According to GGA-PBEsol, B20 ruthenium monosilicide has a V/N of 12.9 Å^3/atom.

According to PBEsol+U, ordered Mg₀.₅Cd₀.₅ (space group Pm-3m) has a V/N of 20.6 Å^3/atom. Experiment gives Mg0.5Cd0.5 (Pmma) a volume of 21.31 Å³/atom (diffraction).

At the GGA-PBEsol level, magnesium metastannate (space group Pm-3m) shows a V/N of 12.7 Å^3/atom.

At the PET-OMAD-S+D3(BJ) (machine-learned potential) level, CuGaBr₄ (space group P2/m) shows a V/N of 22.6 Å^3/atom.

According to PET-MAD-S 1.6+D3(BJ) (machine-learned potential), ordered In₀.₇₅Ga₀.₂₅Se (space group P3m1) (-0.5% biaxial strain in the (0001) plane) has a V/N of 27.9 Å^3/atom.

According to MACE-MPA-0+D3(BJ) (machine-learned potential), Sr2HfTiO6 (space group Amm2) (-0.8% biaxial strain in the (001) plane) has a V/N of 13.0 Å^3/atom.

At the PET-OMat-S (machine-learned potential) level, RbZnF3 (space group Pm-3m) shows a V/N of 14.7 Å^3/atom. In the lab, RbZnF3 (P63/mmc) shows a volume of 14.50 Å³/atom (diffraction).

According to LDA, OsRh₃B₈ (space group Amm2) (-2.4% biaxial strain in the (001) plane) has a V/N of 8.6 Å^3/atom.

According to PET-OMat-S+D3(BJ) (machine-learned potential), In₂GaN₃ (space group Cmc2₁) has a V/N of 14.2 Å^3/atom.

According to rev-vdW-DF2, PbCuTiO4 (space group I4mm) has a V/N of 12.4 Å^3/atom.

According to GGA-PBEsol, CuIn₂Sn₂ (space group C2/c) (-1.5% uniaxial strain along [010]) has a V/N of 22.6 Å^3/atom.

At the SevenNet-l3i5 (machine-learned potential) level, Cd₅ZnS₅Se (space group P2) (-1.5% uniaxial strain along [001]) shows a V/N of 25.6 Å^3/atom.